[GGA-PBEsol] CaSnO₃ in Imma: average volume per atom = 12.6 Å^3/atom [experimental value: CaSnO3 (Pm-3m): volume = 10.97 Å³/atom (diffraction)]
[evGW0@PBEsol] Ba4Zr3PbO12 in Im-3m: calculated E_g (direct) = 3.701 eV
[r²SCAN] MoCo3 in P63/mmc, on the lattice of MoRh3 (remark: doubtful): calculated band gap E_g = 0.00 eV
[r²SCAN] rhombohedral perovskite KNbO₃, -2% (112̄0) biaxial strain: calculated band gap E_g = 2.41 eV
[HISS+SOC] Cs2SnCl2I2 in I4/mmm: calculated band gap E_g = 2.11 eV [experimental value: band gap = 2.62 eV]
[HSE03+SOC] AgSn in P4/nmm: calculated band gap E_g = 0.00 eV
[GGA-PBEsol] ordered Ba₀.₂₅Sr₀.₇₅AgP₀.₅As₀.₅ in Cm: average volume per atom = 24.0 Å^3/atom
[r2SCANh] ordered SrTa₀.₅Nb₀.₅F₇ in Pm, -1.5% (001) biaxial strain: calculated band gap E_g = 6.49 eV
[r²SCAN] BaMoO4 in Cmcm: electron effective mass = 1.42 m₀
[HSE06+D3] BTe in Fmm2 (remark: without LO-TO splitting): ω_max(Γ) = 965 1/cm
[GGA-PBEsol] half-Heusler HfCoBi: hole effective mass (harmonic mean over directions) = 0.392 m₀, Voigt–Reuss–Hill shear modulus = 72.00 GPa, aggregate Young's modulus Y (VRH) = 184.2 GPa, elastic stiffness constant C11 = 265.9 GPa, elastic stiffness constant C12 = 75.61 GPa
[GGA-PBEsol] CsRbMg2As2 in P4mm, on the lattice of CsRbMg2P2: calculated band gap E_g = 1.32 eV
[PET-MAD-S 1.6 (machine-learned potential)] Fr2PIBr4 in I4mm: ΔH_f = -1.26 eV atom⁻¹
[LDA] CuAuAgIn in I4̄m2, constrained to the PdAuAgIn lattice: DOS near E_F (about ±0.2 eV) = 0.298 states/eV per atom, average v_F = 12.37 10⁵ m/s
[GGA-PBEsol] Cu₂ZnSnSe₃Te in Cm, biaxially strained by +2.4% in the (001) plane, cell otherwise fixed (remark: without LO-TO splitting): ω_max(Γ) = 201 1/cm
[HLE16] AuGaSe₂O₈ in C2/m: electron effective mass = 0.63 m₀